Simulation summary

Within HSE06, SnSrBa (space group F-43m) is found to have a V/N of 47 Å³ per atom. Within HSE06, Heusler AlRu2Nb is found to have a V/N of 14 Å³ per atom. Experiment gives it a volume of 14.43 Å³/atom (diffraction). Pt3Ru (space group P4/mmm) was studied in PET-OMAD-S (machine-learned potential), where its V/N equals 15 Å³ per atom. Within PBEsol, AlBAs2 (space group R3m) is found to have a V/N of 18 Å³ per atom. YLi2RbCl6 (space group R-3) was studied in SG4, where its V/N equals 29 Å³ per atom. Within PBEsol, L12 Co3Ti (space group Pm-3m) (under biaxial strain of +0.75% in the (001) plane) is found to have a V/N of 11 Å³ per atom. Experiment gives unstrained Co3Ti (Pm-3m) a volume of 11.80 Å³/atom (diffraction). Within HISS, SnPb2SSe2 (space group P-3m1) (under biaxial strain of +2% in the (10-10) plane) is found to have a V/N of 28 Å³ per atom. Within PET-OMAD-S (machine-learned potential), Ga4NP2As (space group Pmm2) is found to have a V/N of 18 Å³ per atom.